Q: What does LC-ωPBE give for tetragonal TlS (I4/mcm) (on the r2SCAN+rVV10 structure)?
A: The calculated E_gap is 5.43 eV.
In the lab, it shows a band gap of 1.1 eV (single crystal).